Calculated properties

In experiments on unstrained BaFeO3 (R3m), the volume is 13.08 Å³/atom (293 K, diffraction). HSE06 predicts that BaFeO3 (No. 221) (biaxially strained by -0.75% in the (001) plane) has a cell volume per atom of 12.1 A^3/atom.
LDA+U gives BaTiP2O8 (No. 164) a me* of 1.12 m₀.
HSE06+D3(BJ) gives TlIn3H4Se4 (No. 1) a computed band-gap energy of 1.92 eV.
rMS-RPBEl predicts that InGaAsBi (No. 156) has a ΔHf of -0.10 eV per atom.
PBEsol gives BaCaN4 (C2) a N(E) within ~0.4 eV of EF of 0.462 states/eV per atom.
r²SCAN+rVV10 predicts that BaSiN2 (No. 122) has a me* of 0.76 m₀.
r2SCAN predicts that In4AlSb5 (R3m) has a calculated density of 5.347 g/cc, a mean nearest-neighbour (NN) spacing of 2.784 Å, a lattice constant a of 4.581 Å, a unit-cell edge length c of 56.13 Å and an average nearest-neighbor distance at the 4-coordinate Sb site of 2.806 Å.
HISS predicts that Nb3Ag2 (Fmmm) has a N(E) within ~0.4 eV of EF of 0.488 states/eV per atom.
PBEsol predicts that Ir2RhZn (No. 119) has an electrical resistivity at 300 K of 10.3 μΩ-cm.
PET-OMat-S+D3(BJ) (machine-learned potential) predicts that GeSiO4 (I41md) (-1% uniaxial strain along [110]) has a direction-averaged lattice contribution to the thermal conductivity at 300 K of 29.13 W/(m·K), a κL perpendicular to c at 300 K of 25.07 W/(m·K), a lattice thermal conductivity in the c direction at 300 K of 37.25 W/(m·K) and a Tr(κL)/3 at 300 K with zero isotopic mass variance of 30.17 W/(m·K).
LDA predicts that Cd4LaY (F-43m) has a cell volume per atom of 23.2 A^3/atom.
HSE06 predicts that V3Zn (No. 65) has a computed band-gap energy of 0.00 eV.
r2SCAN gives In2GaAlP4 (No. 8) (under biaxial strain of -3.6% in the (100) plane, other dimensions fixed) a lowest optical-branch frequency at the BZ center (negative for an imaginary mode) of 56.14 1/cm, an average high-frequency dielectric constant of 8.696 and a long-wavelength index of refraction (isotropic average) of 2.949.
r2SCAN predicts that Cu3TaSSe3 (No. 160) has a lowest optical-branch frequency at the BZ center (negative for an imaginary mode) of 75.57 1/cm, a direction-averaged lattice contribution to the thermal conductivity at 300 K of 5.076 W/(m·K), a κL perpendicular to c at 300 K of 5.137 W/(m·K), a lattice thermal conductivity in the c direction at 300 K of 4.954 W/(m·K) and a Tr(κL)/3 at 300 K with zero isotopic mass variance of 5.137 W/(m·K).
PBEsol gives V4SnC2Se (P-6m2) a bulk modulus B0 of 176 GPa.
sX-LDA predicts that InAl3P3Sb (No. 156) has a computed smallest valence-to-conduction band gap at the same k-point of 0.798 eV and a harmonic average of the effective mass of holes over crystal directions of 0.285 m₀.
PET-MAD-S 1.6 (machine-learned potential) gives SnHgSe2 (No. 160) a ΔHf of -0.22 eV per atom.
r²SCAN+D3(BJ) predicts that TiSnTaSe6 (No. 156) has a N(E) within ~0.2 eV of EF of 0.328 states/eV per atom.
r²SCAN+D3(BJ) gives LuGeNO2 (No. 74) a computed band-gap energy of 1.96 eV.
EAM (force field) predicts that Ti2TaW5 (C2/m) (+1.5% biaxial strain in the (001) plane) has a lowest optical-branch frequency at the BZ center (negative for an imaginary mode) of 96.04 1/cm.
PET-MAD-S 1.6+D3(BJ) (machine-learned potential) gives SrIn2S2Se2 (No. 66) a cell volume per atom of 27.2 A^3/atom.
r2SCAN predicts that AuSbAs (No. 156) has a N(E) within ~0.2 eV of EF of 0.404 states/eV per atom.
PBEsol gives NiSn (P63/mmc) (on the lattice of PtSn) a N(E) within ~0.2 eV of EF of 0.699 states/eV per atom, an average vF of 5.537 10⁵ m/s and a maximum local spin moment of 0.000 μB.
v2-sregTM gives InGa4As5 (No. 119) a harmonic average of the effective mass of holes over crystal directions of 0.099 m₀.